[LAK] Mg2ScSbO6 (space group No. 146): cell volume per atom = 11.1 Å³/atom
[HSE06+D3] C16H11N3 (space group No. 2), 3 GPa: cell volume per atom = 8.4 Å³/atom; vs lab value: C16H11N3 (P-1) at ambient pressure: volume 9.89 Å³/atom (293 K, diffraction)
[PBEsol] Mg2AgAu3Zn10 (space group No. 8): cell volume per atom = 15.7 Å³/atom
[r²SCAN+D3(BJ)-ATM] Ag2IrI6 (space group No. 148): cell volume per atom = 32.4 Å³/atom
[PET-OMat-S (machine-learned potential)] Sr3MgFe2O9 (space group P3m1): cell volume per atom = 12.0 Å³/atom
[SevenNet-0 (machine-learned potential)] CuMnO2 (space group No. 2), biaxially strained by -2% in the (001) plane: cell volume per atom = 11.8 Å³/atom; vs lab value: unstrained CuMnO2 (C2/m): volume 11.38 Å³/atom (diffraction)
[r²SCAN+D4] C16H6S6 (space group C2/c), at 2 GPa: cell volume per atom = 11.4 Å³/atom; vs lab value: C16H6S6 (C2/c) at ambient pressure: volume 12.73 Å³/atom (160 K, diffraction)
[PET-OMAD-S (machine-learned potential)] Mg3V2S8 (space group No. 166): cell volume per atom = 21.1 Å³/atom
[PBEsol] Ag2HgGeSOTe2 (space group No. 1), biaxially strained by -1% in the (001) plane: cell volume per atom = 23.0 Å³/atom
[CHGNet 0.3.0 (machine-learned potential)] MnPd4Pt (space group No. 12), biaxially strained by +2% in the (001) plane: cell volume per atom = 15.5 Å³/atom
[PBEsol] Y3IrAl3SnGe (space group P-6), -0.75% uniaxial strain along [11-20]: cell volume per atom = 20.2 Å³/atom
[PBEsol] Mg2Cd2HgTe5 (space group No. 8), biaxially strained by +1% in the (001) plane: cell volume per atom = 34.2 Å³/atom
[MACE-MPA-0 (machine-learned potential)] FeNiPt6 (space group No. 139): cell volume per atom = 14.7 Å³/atom
[PET-OMat-S (machine-learned potential)] Ti2PtNiSi2 (space group No. 160): cell volume per atom = 15.8 Å³/atom
[rVV10] NpNi2Ge2 (space group No. 139) (remark: not the ground state): cell volume per atom = 16.7 Å³/atom
[r²SCAN+rVV10] WMo3S7Te (space group No. 6): cell volume per atom = 19.1 Å³/atom
[HSE06] Hf3Pt2CoAl3 (space group No. 189): cell volume per atom = 16.7 Å³/atom
[PET-OMAD-S+D3(BJ) (machine-learned potential)] La5Sc3Sb8 (space group No. 166): cell volume per atom = 28.9 Å³/atom
[r2SCAN] Ru2MoAl7Co (space group Cm): cell volume per atom = 14.0 Å³/atom
[GAM] MgLa2SiS6 (space group No. 148): cell volume per atom = 21.3 Å³/atom
[r2SCAN] Be3SeTe2 (space group No. 9): cell volume per atom = 20.8 Å³/atom
[vdW-DF3-opt1] Hf3Se2Te4 (space group No. 164): cell volume per atom = 27.6 Å³/atom
[r²SCAN+SOC] Y2Pt2In (space group No. 127): cell volume per atom = 21.9 Å³/atom
[r²SCAN+rVV10] YFe2CoC (space group No. 123): cell volume per atom = 13.0 Å³/atom
[MS2] SnGe2STe2 (space group P-3m1), at 3 GPa: cell volume per atom = 23.8 Å³/atom
[PBEsol] LiAgIn2Se4 (space group No. 82), biaxially strained by -1% in the (100) plane: cell volume per atom = 26.4 Å³/atom
[PBEsol] Ta5W3 (space group No. 229): cell volume per atom = 16.8 Å³/atom
[PBEsol] TaTiCu (space group No. 129): cell volume per atom = 15.2 Å³/atom
[LDA] TiNiAgAl (space group No. 216): cell volume per atom = 13.7 Å³/atom
[PET-OMat-S (machine-learned potential)] La3Cu3Sb4 (space group No. 220), biaxially strained by -0.75% in the (110) plane: cell volume per atom = 23.9 Å³/atom
[PBEsol] Ta4CoCu3Al4 (space group No. 38): cell volume per atom = 14.1 Å³/atom
[TM] Ca2CdO3 (space group No. 71): cell volume per atom = 13.6 Å³/atom